{"compound": "CaF2-type cobalt disilicide(111) slab", "system": "12.2 Å thin film", "method": "GGA-PBE", "WF [eV]": 5.03, "observed": "CoSi2 (Fm-3m): work function = 4.4 eV"}
{"compound": "TiIrO4(010) slab", "space_group": "Cmmm, #65", "system": "9.7 Å thin film", "method": "GGA-PBEsol", "WF [eV]": 5.73}
{"compound": "rocksalt zinc(II) oxide(110) slab", "space_group": "Fm-3m, #225", "system": "7.6 Å thin film", "method": "PBEsol+D3(BJ)", "WF [eV]": 5.03, "observed": "ZnO (P63mc): work function = 4.3 eV (approximate, electron transport layer)"}
{"compound": "Ge3Si5", "space_group": "P1, #1", "system": "Ga_{Ge} (site 1 of 3), sublattice concentration 1/12", "method": "GGA-PBE", "cell parameter a [Å]": 3.952, "b-axis lattice constant [Å]": 6.831, "cell parameter along the c axis [Å]": 6.816, "mean distance between the dopant and its 4 nearest neighbours [Å]": 2.436, "ΔV/V (per-atom volumes) [%]": 0.174}
{"compound": "Be3ZnO4", "space_group": "Amm2, #38", "method": "MACE-MPA-0 (machine-learned potential)", "lowest zone-center optical phonon frequency (negative if imaginary) [cm⁻¹]": 106.1}
{"compound": "MgZn2S2Se(11-20) slab", "space_group": "P3m1, #156", "system": "4.0 Å thin film", "method": "GGA-PBE", "surface energy σ [J m⁻²]": 0.28}
{"compound": "Sr2HfSnO6", "space_group": "C2/m, #12", "system": "neutral V_{Sr}, 30-atom supercell", "method": "r²SCAN", "average outward displacement of the defect's nearest neighbors [Å]": 0.236, "maximum host-atom displacement [Å]": 0.260}
{"compound": "Ti4CN", "space_group": "Cmmm, #65", "system": "neutral V_{C}, 24-atom supercell", "method": "GGA-PBE", "N(E) within ~0.4 eV of E_F [states/eV per atom]": 0.645}
{"compound": "CrGeTe2", "space_group": "Pnnm", "system": "(100) surface, 6.8 Å film", "method": "GGA-PBE", "remark": "doubtful", "N(E) within ~0.2 eV of E_F [states/eV per atom]": 0.197, "electron spin polarization in an energy window around E_F [%]": 83.75}
{"compound": "TiCo4Al", "space_group": "F-43m, #216", "system": "neutral Co_{Al}, 24-atom supercell", "method": "GGA-PBEsol", "N(E) within ~0.4 eV of E_F [states/eV per atom]": 1.286, "electron spin polarization in an energy window around E_F [%]": -41.18, "total spin magnetic moment of the cell [μ_B]": 12.18, "maximum local spin moment [μ_B]": 1.331}
{"compound": "wurtzite cadmium selenide(10-10) slab", "space_group": "P63mc, #186", "system": "3.7 Å thin film", "method": "HSEsol", "ionisation energy [eV]": 6.10, "observed": "CdSe (P63mc): ionisation energy = 6.62 eV (photoemission)"}
{"compound": "Ti2NbN3(001) slab", "space_group": "I4/mmm, #139", "system": "19.2 Å thin film", "method": "r²SCAN", "WF [eV]": 3.09}
{"compound": "Sn3Se2Te", "space_group": "P-3m1", "system": "(11-20) surface, 6.5 Å film", "method": "revTPSS", "remark": "doubtful: it includes the strain energy of another functional's geometry", "surface energy σ [J m⁻²]": 0.47}
{"compound": "Sc2InN3", "space_group": "Immm", "method": "r²SCAN", "bulk modulus K [GPa]": 203}
{"compound": "AlCu", "space_group": "P-1", "system": "Zn substituting for Al (next to 5 Al and 6 Cu), 1 in 15", "method": "GGA-PBEsol", "N(E) within ~0.4 eV of E_F [states/eV per atom]": 0.206}
{"compound": "AlB3As4", "space_group": "P-43m, #215", "method": "GGA-PBEsol", "V/N [Å^3/atom]": 15.9}